Computed values

Compound  Space group  Case  experiment  Method  Remark  Result
orthorhombic CaPd$_2$Si$_2$  Fmmm  -  -  PBEsol  -  atomic volume 17.1 A^3/atom
IrPd3  P21/m  (010) surface, 7.7 Å film  -  LDA  -  work function Φ 5.41 eV
orthorhombic GeSiO$_4$  C222$_1$  (110) surface plane, 10.0 Å thick film  -  PBE  -  valence band maximum below the vacuum level 8.21 eV
trigonal Cd$_3$MgZn$_2$S$_4$Se$_2$  P3m1  -  -  PBE  -  conduction-band effective mass 0.14 m₀
trigonal TaMoCN  P3m1  (11$\bar{2}$0) surface plane, 7.3 Å thick film  -  revPBE  doubtful: it includes the strain energy of another functional's geometry  γ$_{surf}$ 2.42 J m-2
hexagonal zirconium nitride (ZrN)  P6$_3$/mmc  carbon substituting for nitrogen (C$_{\mathrm{N}}$), 25% C-doped  -  PBE  -  N(E) within ~0.4 eV of E$_F$ 0.280 states/eV per atom
trigonal HfZrCN  P3m1  (11$\bar{2}$0) surface plane, 9.6 Å thick film  -  PBE  -  mean nearest-neighbour (NN) spacing 2.195 Å; distance between the top and bottom atomic planes of the slab 8.041 Å; shortest interatomic contact 2.089 Å
tetragonal TiCrN$_2$  P4/mmm  (110) surface plane, 8.3 Å thick film  -  PBE  -  work function Φ 3.21 eV
HfZrS4  C2/m  sheet, 2 layers  -  PBE+D3(BJ)  -  EA 5.30 eV
Pd4Te3S5  R3  -  -  PW91  doubtful: it includes the strain energy of another functional's geometry  energy relative to the composition-weighted average of PdTe$_2$ and PdS$_2$ in their Pa$\bar{3}$ forms 41.66 meV atom⁻¹
CsCl-type ruthenium aluminide  -  (110) surface plane, 4.2 Å thick film  -  PBE  -  work function Φ 4.70 eV
FeRh2Sb  I4/mmm  -  -  revPBE  -  N(E) within ~0.2 eV of E$_F$ 0.670 states/eV per atom; avg. Fermi velocity v$_F$ 3.422 10⁵ m/s; spin polarization near E$_F$ -45.98 %; highest spin moment of any atom 2.872 μ_B
3R-niobium diselenide  -  -  -  MACE-MPA-0 (machine-learned potential)  doubtful: it includes the strain energy of another functional's geometry  formation energy per atom -0.83 eV/atom
orthorhombic TaNbAl$_6$  Cmmm  hafnium substituting for niobium (Hf$_{\mathrm{Nb}}$), biaxial ε$_∥$ = -0.75% on (010) ≡ {001}_tet, doping level 1/4  -  r²SCAN  -  ΔE$_{sub}$ 0.38 eV
orthorhombic K$_2$NaAlAsP  Ima2  -  -  r²SCAN  doubtful: it includes the strain energy of another functional's geometry  energy relative to the composition-weighted average of K$_2$NaAlAs$_2$ and K$_2$NaAlP$_2$ in their Ibam forms 0.955 meV atom⁻¹
monoclinic Sc$_9$AlIn$_2$N$_{12}$  C2/m  -  -  PBEsol  -  formation energy per atom -1.62 eV/atom
Li  -  (0001) film, about 10 Å thick, with Au for the outermost Li  -  LDA  -  N(E) within ~0.2 eV of E$_F$ 0.336 states/eV per atom
tetragonal HfZrSiGeO$_8$  I$\bar{4}$m2  neutral oxygen vacancy (V$_{\mathrm{O}}$) (next to 1 Si), 36-atom supercell, referenced to the pure elements  -  r²SCAN  doubtful: it includes the strain energy of another functional's geometry  E$_f$ 6.10 eV
rock-salt hafnium carbide  -  (110) surface plane, 6.5 Å thick film  -  LDA (VWN)  -  N(E) within ~0.2 eV of E$_F$ 0.261 states/eV per atom
hexagonal tungsten mononitride (WN)  P6$_3$mc  -  WN (P-6m2): volume = 10.23 Å³/atom (diffraction)  PET-OMAD-S (machine-learned potential)  -  atomic volume 11.5 A^3/atom
trigonal Si$_2$CGe  P3m1  (11$\bar{2}$0) surface plane, 3.4 Å thick film  -  LDA  -  computed smallest direct gap 0.646 eV
monoclinic In$_2$Al$_2$PAs$_3$  Cm  (010) surface plane, 6.2 Å thick film  -  PBEsol  -  EA 4.86 eV
corundum vanadium sesquioxide  R$\bar{3}$c  neutral oxygen vacancy (Vac$_{\mathrm{O}}$), cell size N$_{atoms}$ = 40  -  r²SCAN  -  N(E) within ~0.4 eV of E$_F$ 0.534 states/eV per atom; spin polarization near E$_F$ 61.96 %; M$_{tot}$ per cell 29.77 μ_B; highest spin moment of any atom 1.492 μ_B
ZrTi3N4  Cmmm  O substituting for N (next to 5 Ti and 1 Zr), 1 in 16  -  PBE  -  ΔE$_{sub}$ -1.73 eV